First-principles data

Q: What does PBE+U give for CsNiRhF6 [Imma, orthorhombic]?
A: The largest local magnetic moment (spin contribution) is 1.830 μB.

Task: estimate the PBEsol result for Mg7La [P4/mmm, tetragonal] (under biaxial strain of +1% in the (001) plane).
Answer: lattice parameter a 5.019 Å, c lattice constant 7.877 Å, calculated density 2.586 g/cm3, mean nearest-neighbor separation 3.145 Å, d_min(La–first shell) 3.286 Å and largest La–ligand distance in the first coordination shell 3.549 Å

Task: estimate the PBEsol result for ordered NbWAs1.5P2.5 [Cm, monoclinic] (ε_[010] = -2%, uniaxial).
Answer: cell volume per atom 16 Å³ per atom

Q: What does PBEsol give for ordered Ga0.75Al0.25N [P-43m, cubic] (ε_[111] = +1%, uniaxial) (remark: without LO-TO splitting)?
A: The ω_max(Γ) is 688 1/cm.

Task: estimate the HSE06@PBE result for 3C-silicon carbide (under biaxial strain of +0.5% in the (111) plane).
Answer: computed lowest direct band-gap energy E_dir 5.715 eV
Experiment gives unstrained SiC (cubic, F-43m) a smallest direct gap of 6.0 eV (300 K).

Q: What does PBEsol give for NiVAs2 [Pmn21]?
A: The lattice parameter a is 3.367 Å, the unit-cell parameter b is 5.539 Å, the c lattice constant is 6.147 Å, the calculated density is 7.517 g/cm3, the mean nearest-neighbor separation is 2.393 Å and the d_min(Ni–first shell) is 2.400 Å.

Task: estimate the MACE-MPA-0 (machine-learned potential) result for PbAsO3 [Fm-3m, cubic].
Answer: maximum zone-centre vibrational frequency of the computational cell 503.9 1/cm

Task: estimate the PBEsol result for fcc iridium.
Answer: DOS within ~0.2 eV of EF 0.891 states/eV per atom and mean Fermi velocity ⟨vF⟩ 8.081 10⁵ m/s

Q: What does r²SCAN give for spinel GeFe2O4 (remark: doubtful: it includes the strain energy of another functional's geometry)?
A: The formation energy from the elements is -1.5 eV/atom.

Q: What does PBEsol give for LaYAl2O6 [I-42m, tetragonal] (under biaxial strain of -1.5% in the (001) plane)?
A: The orientationally averaged effective hole mass (harmonic average) is 0.992 m₀, the E(ε) − E(0) is 5.664 meV atom⁻¹ and the mean in-plane stress σ∥ (positive = tensile) is -5.705 GPa.

Q: What does LDA give for rock salt gallium arsenide?
A: The DOS within ~0.2 eV of EF is 0.582 states/eV per atom and the mean Fermi velocity ⟨vF⟩ is 9.329 10⁵ m/s.

Q: What does PBEsol give for Fe3Pt2Ni3 [Pmmm, orthorhombic]?
A: The largest Pt–ligand distance in the first coordination shell is 2.580 Å.

Q: What does rigid-ion Morse (force field) give for ordered Zr0.25Ti0.75O2 [C222, orthorhombic] (under biaxial strain of -1.5% in the (010) plane)?
A: The E(ε) − E(0) is 5.793 meV atom⁻¹ and the mean in-plane stress σ∥ (positive = tensile) is -5.065 GPa.

Task: estimate the MACE-MPA-0 (machine-learned potential) result for NbVGa6 [C2/m, monoclinic].
Answer: cell volume per atom 15 Å³ per atom

Q: What does PBE give for TiRuNi2Si8 [Cmmm, orthorhombic]?
A: The DOS within ~0.4 eV of EF is 0.324 states/eV per atom.

Task: estimate the PBE+D3(BJ) result for Al3B3N4P2 [Amm2, orthorhombic].
Answer: computed lowest direct band-gap energy E_dir 1.281 eV

Q: What does GFN1-xTB (tight binding) give for PbSi7 [R3m]?
A: The cell volume per atom is 24 Å³ per atom.

Q: What does MACE-MPA-0 (machine-learned potential) give for ordered In0.5Ga0.5Se0.25Te0.75 [Fmm2, orthorhombic] (under biaxial strain of -1.5% in the (100) plane)?
A: The cell volume per atom is 30 Å³ per atom.

Q: What does PBEsol give for rock salt calcium telluride?
A: The cell volume per atom is 31 Å³ per atom.
Measurements on it find a volume of 31.93 Å³/atom (diffraction).

Q: What does PET-MAD-S 1.6 (machine-learned potential) give for CuPt-ordered In0.5Al0.5P?
A: The polycrystalline shear modulus in the Voigt-Reuss-Hill approximation is 36.37 GPa, the Young's modulus (Voigt–Reuss–Hill average) is 93.23 GPa, the single-crystal elastic constant C11 is 126.1 GPa, the single-crystal elastic constant C12 is 47.66 GPa, the single-crystal elastic constant C13 is 38.32 GPa and the single-crystal elastic constant C33 is 139.4 GPa.

Task: estimate the PBE+D2 result for fluorite silica.
Answer: mean electronic dielectric constant ε∞ 4.456
When SiO2 (amorphous) is measured, the electronic permittivity is 2.13 (293 K, square of refractive index).

Q: What does r²SCAN give for Fe5Co2 [Fmmm, orthorhombic] (under biaxial strain of +1.6% in the (001) plane)?
A: The DOS within ~0.2 eV of EF is 0.419 states/eV per atom, the electron spin polarization in an energy window around EF is -40.41 % and the largest local magnetic moment (spin contribution) is 2.706 μB.

Q: What does PET-OMAD-S (machine-learned potential) give for AgLiCu2Te2 [P-3m1]?
A: The lowest zone-center optical phonon frequency (negative if imaginary) is 52.74 1/cm.

Task: estimate the mBJ result for ordered Si0.5Ge0.5O2 [P21/c, monoclinic] (under biaxial strain of +1.5% in the (001) plane).
Answer: orientationally averaged effective hole mass (harmonic average) 1.562 m₀